Computed values

Al5Cu3NiCo (P4mm) by r2SCAN -> lattice parameter a 2.910 Å, cell length c 14.60 Å
rhombohedral BiBaO3 (R-3), zinc substituting for bismuth (Zn_Bi) (site 2 of 2), sublattice concentration 1/6 by r2SCAN -> lattice parameter a 6.057 Å, cell length c 14.84 Å, average distance from the dopant site to its 6 nearest neighbors 2.134 Å, volume change per atom -5.195 %
Pt5Co, film, in (110) orientation,, ~8 Å slab cut parallel to the {100} planes of the cubic parent structure by PBEsol -> lattice parameter a 3.849 Å, unit-cell parameter b 11.62 Å, nearest-neighbor distance averaged over all atoms 2.615 Å, geometric thickness (center to center of the outermost atoms) 5.772 Å
MnIr2Ni6 (P-1) by r2SCAN (remark: not the ground state) -> lattice parameter a 4.408 Å, unit-cell parameter b 4.470 Å, cell length c 5.689 Å, crystallographic density Dx 12.35 g cm⁻³, nearest-neighbor distance averaged over all atoms 2.475 Å, shortest interatomic distance 2.433 Å
AgKF6 (R-3m), cadmium substituting for silver (Cd_Ag), sublattice concentration 1/4 by r2SCAN -> lattice parameter a 7.538 Å, cell length c 7.229 Å, average distance from the dopant site to its 6 nearest neighbors 2.065 Å
InSc5N6 (Pmmm), arsenic substituting for nitrogen (As_N) (site 2 of 4), sublattice concentration 1/12 by r2SCAN -> lattice parameter a 3.317 Å, unit-cell parameter b 4.452 Å, cell length c 10.24 Å, average distance from the dopant site to its 6 nearest neighbors 2.658 Å, volume change per atom 8.735 %
PNF2 (Cmc21) by HSE06+D3 -> lattice parameter a 8.535 Å, unit-cell parameter b 5.264 Å, cell length c 4.986 Å, crystallographic density Dx 2.460 g cm⁻³, nearest-neighbor distance averaged over all atoms 1.541 Å, average bond length from P to its 4 closest atoms 1.541 Å; vs observed: a = 8.69, b = 5.38, c = 4.86 Å (diffraction, on the paper's own axes); PNF2 (monoclinic, P21/c): density 2.239 g/cm³ (293 K)
Al2In2P3As (P3m1) by HSE06 -> lattice parameter a 4.049 Å, cell length c 13.32 Å, crystallographic density Dx 3.963 g cm⁻³, nearest-neighbor distance averaged over all atoms 2.455 Å, shortest interatomic distance 2.369 Å
PtCo5MoTa (Amm2), zirconium substituting for tantalum (Zr_Ta), 16.7% Zr doping by PBEsol -> lattice parameter a 4.145 Å, unit-cell parameter b 5.261 Å, cell length c 8.878 Å, average distance from the dopant site to its 12 nearest neighbors 2.633 Å, volume change per atom 0.469 %
RhIr (R-3m) by r2SCAN -> lattice parameter a 2.703 Å, cell length c 13.23 Å
Al2GaInN4 (Pm) by r2SCAN -> lattice parameter a 5.239 Å, unit-cell parameter b 3.213 Å, cell length c 11.22 Å
Bi4Au2Ba (P42/mnm), magnesium substituting for bismuth (Mg_Bi), 6.25% Mg doping by r2SCAN -> lattice parameter a 9.435 Å, cell length c 4.661 Å, average distance from the dopant site to its 4 nearest neighbors 2.903 Å, volume change per atom -1.342 %
Y2FeZnC (P4/mmm), Co substituting for Fe, 1 in 6 by r2SCAN -> lattice parameter a 4.962 Å, cell length c 3.627 Å, average distance from the dopant site to its 2 nearest neighbors 1.815 Å, volume change per atom 0.014 %
Ba3CaRu2O9 (P-3m1), Fe substituting for Ru, 16.7% Fe by r2SCAN -> lattice parameter a 5.791 Å, cell length c 7.144 Å, average distance from the dopant site to its 6 nearest neighbors 1.902 Å, volume change per atom 0.460 %
L12 GaFe3 (Pm-3m), manganese substituting for iron (Mn_Fe), sublattice concentration 1/24 by PBEsol -> lattice parameter a 3.598 Å, average distance from the dopant site to its 12 nearest neighbors 2.552 Å, volume change per atom -0.067 %
CrTi3CN3 (R3m), tin substituting for titanium (Sn_Ti) (site 1 of 3), 16.7% Sn doping by PBEsol -> lattice parameter a 3.021 Å, cell length c 29.21 Å, average distance from the dopant site to its 6 nearest neighbors 2.247 Å, volume change per atom 4.435 %
AuBaO2 (P63/mmc), fluorine substituting for oxygen (F_O), sublattice concentration 1/16 by r2SCAN -> lattice parameter a 4.234 Å, cell length c 12.03 Å, mean separation between the doped site and its nearest neighbour (NN) 2.058 Å, volume change per atom 0.409 %
RuPt2Ni2Al5 (P4mm), Sn substituting for Al (site 2 of 5), 10% Sn by r2SCAN -> lattice parameter a 3.031 Å, cell length c 14.70 Å, average distance from the dopant site to its 14 nearest neighbors 2.856 Å, volume change per atom 2.917 %
Ru3Rh2Co7 (P3m1), Pt substituting for Rh (site 2 of 2), 12.5% Pt by PBEsol -> lattice parameter a 2.603 Å, cell length c 24.26 Å, average distance from the dopant site to its 12 nearest neighbors 2.597 Å, volume change per atom 0.350 %
HfGe2 (P3212), scandium substituting for hafnium (Sc_Hf), sublattice concentration 1/9 by r2SCAN -> lattice parameter a 5.108 Å, cell length c 7.029 Å, average distance from the dopant site to its 10 nearest neighbors 2.895 Å, volume change per atom 0.428 %
perovskite GaYO3 (Pnma), tin substituting for gallium (Sn_Ga), sublattice concentration 1/8 by r2SCAN -> lattice parameter a 5.614 Å, unit-cell parameter b 7.639 Å, cell length c 5.296 Å, average distance from the dopant site to its 6 nearest neighbors 2.121 Å, volume change per atom 3.465 %
Y2NO (R-3m), Cl substituting for N, 1 in 7 by r2SCAN -> lattice parameter a 3.456 Å, cell length c 16.93 Å, average distance from the dopant site to its 6 nearest neighbors 2.586 Å, volume change per atom 2.707 %
Pb4CdS3Se2 (I4mm) by r2SCAN -> lattice parameter a 4.236 Å, cell length c 29.73 Å, crystallographic density Dx 7.443 g cm⁻³, nearest-neighbor distance averaged over all atoms 2.826 Å, shortest interatomic distance 2.666 Å
Zr2SeTe3 (P-3m1) by r2SCAN+D3(BJ) -> lattice parameter a 7.848 Å, cell length c 6.687 Å, crystallographic density Dx 5.999 g cm⁻³, nearest-neighbor distance averaged over all atoms 2.817 Å, average layer-to-layer distance 6.687 Å